When RhPdNi2Ge2 in P4mm (+1.5% uniaxial strain along [100], other dimensions held) is calculated with LAK, the calculated electronic band gap is 0.00 eV.

We ran SOGGA on Hf2CoPd3Ge3 in Amm2 and found that its calculated electronic band gap is 0.00 eV.

We ran HSE06 on GaB4AsSb4 in R3m and found that its calculated electronic band gap is 1.07 eV.

When Pb₆Cd₂TeSSe₆ in I4mm is calculated with PBEsol, the calculated electronic band gap is 0.00 eV.

We ran HSE06 on RuPtNiAl in F4̄3m and found that its calculated electronic band gap is 0.00 eV.

When HoFe₃Au₂ in P6/mmm (at the lattice parameters of HoFe₃Cu₂) is calculated with HSE06, the calculated electronic band gap is 0.00 eV.

We ran HISS on plutonium disilicide in Cmmm and found that its calculated electronic band gap is 0.00 eV.

When InWN3 in Pmc21 (+3% biaxial strain in the (001) plane) is calculated with r2SCANh, the calculated electronic band gap is 1.98 eV.

When C2H5N3O3 in Cc (at 4 GPa) is calculated with r2SCAN+rVV10, the calculated electronic band gap is 3.38 eV.

We ran HSE06 on HMgOF in Pmn2₁ and found that its calculated electronic band gap is 7.01 eV.

When Ag₈In in I4/mmm is calculated with SOGGA11, the calculated electronic band gap is 0.00 eV.

When AgYPo₂ in P4/mmm is calculated with HSE06, the calculated electronic band gap is 0.00 eV.

We ran PBEsol+DMFT on Mn₃Co₅Pd₂ in P3m1 and found that its calculated electronic band gap is 0.00 eV.

We ran PBEsol+DMFT on BaSrNiVO₆ in F4̄3m and found that its calculated electronic band gap is 0.00 eV.

When SrMg2P2O8 in R3m is calculated with optB88-vdW+U, the calculated electronic band gap is 3.77 eV.

We ran HSE06 on AuSbAs in P2₁3 (at 1 GPa) and found that its calculated electronic band gap is 0.00 eV.

When NbRu₅Ge₄ in P4/mmm is calculated with LAK, the calculated electronic band gap is 0.00 eV.

When C7H6FN3O4S2 in P1 (+1.2% biaxial strain in the (001) plane) is calculated with B1WC, the calculated electronic band gap is 4.68 eV.

We ran r2SCAN50 on SbSe₂ in C2/m and found that its calculated electronic band gap is 3.29 eV.

When Ga₅N₂P₂As in F222 is calculated with r²SCAN, the calculated electronic band gap is 0.88 eV.

When Pb₂HfTiO₆ in Fm3̄m is calculated with r2SCAN+rVV10, the calculated electronic band gap is 2.80 eV.

When Cs2RbMnO4 in Imm2 (spins parallel) is calculated with PBEsol, the calculated electronic band gap is 1.25 eV.

When ZrGa in Cmcm is calculated with PBEsol, the calculated electronic band gap is 0.00 eV.

We ran HSE06 on Cd₂Pb₂Se₃Te in P3m1 (at the lattice parameters of Cd₂Hg₂Se₃Te) and found that its calculated electronic band gap is 1.19 eV.

When Mg₈SSe₇ in P3m1 is calculated with evGW0@r2SCAN, the calculated electronic band gap is 4.46 eV.

We ran HSE06 on Tl5Br4I in C2/m (+1.5% biaxial strain in the (001) plane) and found that its calculated electronic band gap is 2.77 eV.

We ran DD-r2SCANH on SrSnZr2O6 in R3 (at 16 GPa) and found that its calculated electronic band gap is 4.06 eV.

We ran PBEsol0 on MgSc2Se4 in I-4 and found that its calculated electronic band gap is 3.65 eV. As measured, MgSc2Se4 (Fd-3m) has a band gap of 2.3 eV (powder, optical absorption).

When Mo₄SSe₆Te in Cm is calculated with r2SCAN+D3(BJ), the calculated electronic band gap is 0.80 eV.

When Pb₂ZnTe₃ in Immm is calculated with r²SCAN, the calculated electronic band gap is 0.00 eV.

When AlAsSSe3 in P1 (+0.8% uniaxial strain along [010]) is calculated with OFR2, the calculated electronic band gap is 0.84 eV.

We ran mBEEF on CrZnO₂ in R3̄m (at the lattice parameters of MoZnO₂) and found that its calculated electronic band gap is 0.00 eV.